PET-MAD-S 1.6 (machine-learned potential) run on Tl4In3GaC6 (space group Pm) (remark: doubtful: the cell and its end members may not have kept one structure) finished: energy of mixing from In3Ga5C6 and Tl5In3C6 in the Pm structure = 29.02 meV/atom
HSE12s run on La2Ni4GaSi3 (space group P-4m2), neutral gallium-on-silicon antisite (Ga_Si) (4-fold site), 30-atom cell finished: density of states within about 0.4 eV of the Fermi level = 0.546 states/eV per atom
HSE run on KCrS2O8 (space group P-3), substitutional selenium on the sulfur site (Se_S), 1 in 6 finished: lattice constant a = 4.830 Å, lattice constant c = 8.298 Å, mean distance from the doped site to its 4 nearest neighbours = 1.633 Å, change in volume per atom = 1.865 %
LDA run on Zr2PtPdAl2 (space group P-6m2), neutral Pt vacancy, 36-atom cell finished: density of states within about 0.4 eV of the Fermi level = 0.615 states/eV per atom
r2SCAN+SOC run on (11-20) WB2 surface (space group R-3m), 11.7 Å film finished: density of states within about 0.2 eV of the Fermi level = 0.200 states/eV per atom
HSE run on Mg2NiSi (space group P63/mmc), (11-20) surface, 10.2 Å film finished: calculated band gap = 0.00 eV
HSE run on SrTa3O6 (space group R3m), neutral tantalum monovacancy (V_Ta), 50-atom cell, from the pure elements (remark: doubtful: it includes the strain energy of another functional's geometry) finished: formation energy = -1.16 eV
GGA-PBEsol run on Ti3RuCu2 (space group P4/mmm), neutral Ru vacancy, 24-atom cell finished: density of states within about 0.4 eV of the Fermi level = 1.103 states/eV per atom, spin polarisation near the Fermi level = 0.68 %, largest spin moment on one atom = 0.412 μB
r²SCAN run on ordered In0.2Al0.8P0.6As0.4 (space group Imm2) finished: volume = 22.4 Å³/atom
GGA-PBEsol run on (110) L21 Ni2MnSn surface, 4.2 Å film finished: mean distance to the nearest neighbour = 2.474 Å, distance between the film's outermost nuclei = 2.614 Å, shortest distance between two atoms = 2.431 Å
PET-OMAD-S (machine-learned potential) run on CsCuCdSe2 (space group Cmme) finished: volume = 28.4 Å³/atom
GGA-PBEsol run on (110) sphalerite ZnTe surface, 12.8 Å film finished: ionization energy = 5.13 eV; vs lab value: ionisation energy 5.76 eV ((110) face)